Calculated properties

Formula & Space group & System & Theory & Remark & Result & experimental value \\
\hline
CdBeGe$_2$As$_4$ & I$\bar{4}$, no. 82 & Sb dopant on a Ge site (site 1 of 2), 1 in 10 & r²SCAN+rVV10 & doubtful: the moment doesn't fit the electron count, so bands are partly filled on this k-mesh & calculated widest gap near the Fermi level 0.324 eV; calculated gap between filled and empty levels 0.000 eV & - \\
InTi$_2$N MAX phase & - & Rh dopant on an In site, 1 in 8 & DFT (r2SCAN) & - & density of states within about 0.4 eV of the Fermi level 0.486 states/eV per atom & - \\
IrZrP & P31m, no. 157 & Ru dopant on an Ir site, 1 in 9 & optB88-vdW & - & density of states within about 0.4 eV of the Fermi level 0.544 states/eV per atom & - \\
Cd4HgZnTe6 & Cm & neutral Te vacancy (site 1 of 6), 36-atom cell, from the pure elements & hybrid DFT (HSE06) & - & defect formation energy 2.93 eV & - \\
FeNaGe$_2$O$_6$ pyroxene & - & - & hybrid DFT (HSE06) & not the ground state & calculated band gap 3.97 eV & - \\
ordered CuIn$_{1.5}$Ga$_{0.5}$ & P$\bar{4}$m2, no. 115 & Ag dopant on an In site (site 2 of 3), 1 in 12 & DFT-PBEsol & - & density of states within about 0.4 eV of the Fermi level 0.334 states/eV per atom & - \\
Al$_2$CaS$_4$ & I422, no. 97 & - & PBE0 & - & calculated widest gap near the Fermi level 5.370 eV; calculated gap between filled and empty levels 5.370 eV & Al2CaS4 (Fddd): band gap = 4.83 eV (single crystal, 13 K, optical absorption) \\
RbNaS & P4/nmm & (100) surface, 9.3 Å film & hybrid DFT (HSE06) & - & calculated smallest direct gap 2.786 eV & - \\
SrTa2V2O11 & Cm & Zr substituting for V (site 2 of 2), 1 in 4 & DFT (r2SCAN) & - & net spin moment of the cell 1 μB; largest spin moment on one atom 0.759 μB & - \\
ordered NbMnRuAl$_{0.75}$Ga$_{0.25}$ & P$\bar{4}$3m, no. 215 & - & PBEsol+DMFT & - & largest lasting moment of a d shell in the paramagnet 1.118 μB; largest instantaneous moment of a d shell 2.180 μB; mass enhancement of the quasiparticles 1.856 & - \\
Ti$_2$CoS$_4$ & C2/m, no. 12 & (0 0 1) facet, 15.3 Å film & DFT (r2SCAN) & - & surface energy 1.69 J/m2 & - \\
PtScMg & P$\bar{6}$2m, no. 189 & - & r²SCAN+SOC & - & density of states within about 0.2 eV of the Fermi level 0.677 states/eV per atom & - \\
ordered FeSi$_{1.5}$Ge$_{2.5}$As$_{1.5}$P$_{2.5}$ & P1, no. 1 & - & DFT (r2SCAN) & - & hole mass (harmonic mean over directions) 2.018 m_e; median energy of the optical transitions 3.720 eV; energy of mixing from Fe2Si8As3P5 and Fe2Ge8As3P5 in the P1 structure 13.60 meV/atom & - \\
TiTe & I4$_1$md, no. 109 & neutral Ti vacancy, 36-atom cell, Te-rich & BEEF-vdW & - & defect formation energy -0.10 eV & - \\
Ag$_3$Ca$_4$Ge & R$\bar{3}$m, no. 166 & - & MS1 & - & density of states within about 0.4 eV of the Fermi level 0.418 states/eV per atom & - \\
Pb$_7$S$_3$SeTe$_3$ & Cm, no. 8 & - & DFT (r2SCAN) & - & lattice constant a 7.641 Å; lattice constant b 4.415 Å; lattice constant c 25.33 Å & - \\